Calculated properties

formula; space group; case; functional; remark; computed band gap [eV]; expt.
LaSO; Cmce, No. 64; -; DFT-r2SCAN; -; 1.80; optical gap 2.56 eV (the onset of absorption within the sulphur pairs, at an unstated temperature, by diffuse reflectance, on a powder)
LaCrO3; R-3c; -; DFT-HSE06; not the ground state; 3.61; LaCrO3 (orthorhombic, Pnma): optical gap 3.4 eV (optical measurement)
Ir3Zn; P-6m2, No. 187; -; MVS; -; 0.00; -
ordered Cd0.4Zn0.6S0.2Te0.8(11-20) surface; R3m, No. 160; film 6.5 angstroms in thickness; r2SCAN+rVV10; -; 2.09; -
Sc5Ru4Rh(101) surface; P4/mmm, No. 123; film 9.3 angstroms in thickness; optB86b-vdW; -; 0.00; -
ZrNi2Ga; -; slab cut parallel to the (110) plane, ≈8 Å thick, Ga → Al substitution at the outermost Ga sites; DFT-r2SCAN; -; 0.00; -
GeSi3; Pmmn; (001) surface, 16.4 Å film, hydrogen-capped; WC; -; 0.80; -
PtTa2S4Se2; C2/m; sheet, 1 layer; HSE06+D3(BJ); -; 0.00; -
Cs2K2HgSb2; R-3m; (11-20) surface, 6.1 Å film; HISS; -; 1.26; -
Ti3Ir2Pt; -; (101) film, about 11 Å thick ({301} on the underlying tetragonal axes), with Co for the outermost Ir; DFT-r2SCAN; doubtful; 0.00; -
Bi2STeI2; Pm; sheet, 1 layer; HISS+SOC; -; 1.19; -
Pd2Cu3Ga8(010) surface; Cmmm, No. 65; film 12.3 angstroms in thickness; optPBE-vdW; -; 0.00; -
Co4Pd; R-3m; (11-20) surface, 6.3 Å film; DFT-HSE06; -; 0.00; -
Mn3P(001) surface; Cmcm, No. 63; film 5.2 angstroms in thickness; r2SCAN+rVV10; not the ground state; 0.00; bulk Mn3P (I-4): band gap 0 eV (a metal, no gap)
Ca2AlCrF10; P-1, No. 2; -; evGW@r2SCAN; -; 9.92; -
CsTlCu2Cl4(010) surface; I222, No. 23; film 7.9 angstroms in thickness; DFT-HSE06; -; 4.69; -
ordered Ba0.5Sr0.5AgZn(11-20) surface; P-3m1, No. 164; film 9.2 angstroms in thickness; DFT-HSE06; -; 0.00; -
ZrPt7Si2(100) surface; I4/mmm, No. 139; film 4.0 angstroms in thickness; DFT-PBEsol; -; 0.00; -
TaGa2Al(100) surface; I4/mmm, No. 139; film 15.2 angstroms in thickness; HSE03; -; 0.00; -
ordered Hf0.75Ti0.25S0.5Se1.5; C2/m, No. 12; -; HSE06+D3; -; 0.87; -
MoRh5Ga4; P4/mmm, No. 123; -; DFT-HSE06; -; 0.00; -
Li2TlCl3; -; slab cut parallel to the (010) plane, about 8 Å thick, orientation given in the ordered crystal's axes, with cesium in place of the outermost thallium; GW (G₀W₀@r2SCAN); doubtful; 7.16; -
Na3Ba3As2Bi; -; slab cut parallel to the (10-10) plane, approximately 7 Å thick, indexed in the unit cell of the ordered structure; DFT-r2SCAN; -; 0.50; -
AgBiSTe(100) surface; P4/nmm, No. 129; film 7.0 angstroms in thickness; DFT-HSE06; -; 0.00; -